Computed values

crystal & space group & case & functional & remark & result & lab value \\
\hline
AgCuTl2S4 & I-42m & - & SG4 & without LO-TO splitting & highest zone-center phonon 290 cm⁻¹ & - \\
BaCu2P2 & P4/nmm & - & HISS & - & calculated band gap 0.0 eV & - \\
BaSnBiTaO6 & Cm & - & DFT-PBEsol & - & lowest optical phonon at the zone centre (negative if imaginary) 65.17 cm⁻¹; mean electronic relative permittivity 5.864; long-wavelength refractive index (mean over directions) 2.422 & - \\
SiGe & Pmma & +3% biaxial strain in the (010) plane & DFT-PBEsol & - & energy relative to the unstrained cell 20.64 meV/atom; mean in-plane stress, positive in tension 4.978 GPa & - \\
LuPd2Sn & Fm-3m & - & SevenNet-l3i5 (machine-learned potential) & - & volume 19 Å³ per atom & volume = 18.34 Å³/atom (diffraction) \\
LaAu2AgAl2 & P-3m1 & - & DFT-HSE06 & - & calculated band gap 0.0 eV & - \\
RuAgZn2 & Fm-3m & - & r2SCAN+SOC & - & volume 14 Å³ per atom & - \\
Zr2NbMo3 & R-3m & - & DFT-r2SCAN & - & density of states within about 0.2 eV of the Fermi level 0.618 states/eV per atom; Drude plasma energy (mean over directions) 4.725 eV; Drude plasma energy (in the basal plane) 4.876 eV; Drude plasma energy (along c) 4.408 eV; resistivity times mean free path, ρλ (mean over directions) 12.57 10⁻¹⁶ Ω m²; resistivity times mean free path, ρλ (in the basal plane) 11.92 10⁻¹⁶ Ω m² & - \\
BaIrRhO6 & P312 & +0.5% [0001] uniaxial strain & DFT-HSE06 & - & energy relative to the unstrained cell 0.096 meV/atom; uniaxial stress, positive in tension 0.426 GPa & - \\
In3AlSe6 & R3 & +1.5% biaxial strain in the (0001) plane, other dimensions held & r2SCAN+SOC & - & density of states within about 0.2 eV of the Fermi level 0.083 states/eV per atom; energy relative to the unstrained cell 5.703 meV/atom; mean in-plane stress, positive in tension 2.389 GPa & - \\
Rb2SeCl4IBr & I4mm & - & rSCAN & - & formation energy -1.2 eV per atom & - \\
Mn3Ru & Pm-3m & - & DFT (LDA) & doubtful & calculated band gap 0.0 eV & - \\